compound, space group, case, functional, remark, result, observed
KTaSeS, P63mc, -, "r²SCAN+rVV10 with independent particles and HSE06's gap, at long wavelengths", -, static birefringence Δn (IPA) 0.663; static refractive index in the independent-particle approximation 3.17, -
Nb3Mo4(0001) surface, R-3m, -, r²SCAN, -, specific surface energy 3.0 J/m^2, -
Pb3SnGe4Te8(20-1) surface, Cm, -, r²SCAN+rVV10, -, specific surface energy 0.4 J/m^2, -
Ti5RhSb3, P63/mcm, (11-22) surface, GGA-PBEsol, -, specific surface energy 1.4 J/m^2, -
PdCu3Zn4, I4/mmm, -, r²SCAN, -, cell volume per atom 13 Å³/atom, -
Pb7Bi4Te11Se2, P-1, "temperature: 600, bands: hse06, carriers: electrons, doping: 19", strained cells' stresses (r²SCAN+rVV10), -, AMSET input longitudinal modulus 59 GPa, -
NiTiTe2, P-3m1, no spin, r²SCAN, -, cell volume per atom 20 Å³/atom, -
Os2IrSi4, I41/a, -, r²SCAN, -, K0 216 GPa, -
HoGeF7, P21/c, -, r²SCAN0, without LO-TO splitting, ω_max(Γ) 724 1/cm, -
ordered ZnTe0.25S0.75(110) surface, I-42m, -, r²SCAN+rVV10, -, specific surface energy 0.6 J/m^2, -
CdZn2Sb3, P2_1/c, temperature: 300, r²SCAN, -, "largest eigenvalue of κ_lat (r2SCAN, phonon BTE, T = 300 K) 1.90 W/m-K; direction-averaged phonon thermal conductivity of the isotopically pure crystal at 300 K from the Boltzmann transport equation with r2SCAN 1.61 W/m-K; Γ_4ph/Γ_total of heat-carrying phonons at 300 K (r2SCAN, BTE) 11.8 %; thermal-conductivity-weighted median phonon mean free path at 300 K from r2SCAN BTE calculations 136.2 nm; lattice thermal conductivity along the a axis at 300 K from the Boltzmann transport equation with r2SCAN 1.84 W/m-K; lattice thermal conductivity along the b axis at 300 K (BTE, r2SCAN) 1.27 W/m-K", -
Al2O3, C2/m, -, HSE, -, computed bandgap energy 6.2 eV, Al2O3 (R-3c): band gap 8.8 eV
monoclinic WO2, -, -, r²SCAN+U, the magnetic order is undecided, net magnetization 0.0 μ_B/atom, -
beta-Sn(100) surface, I4_1/amd, -, r²SCAN, -, specific surface energy 0.5 J/m^2, Sn (I41/amd): mean surface energy 0.68 J/m² (at the melting point)
Ge2Se3, Cmcm, start: r²SCAN, G0W0 from r²SCAN, -, smallest direct quasiparticle gap from G0W0 on top of r2SCAN 2.07 eV; energy of the minimum direct gap above Eg in r²SCAN-based G₀W₀ 0.20 eV, -
Au6SnGe3Si6P12, R3m, -, r²SCAN, -, crystal density 6.44 g cm⁻³; formation energy ΔEcp relative to the most competing phases 28 meV/atom; cohesive energy 3.87 eV per atom, -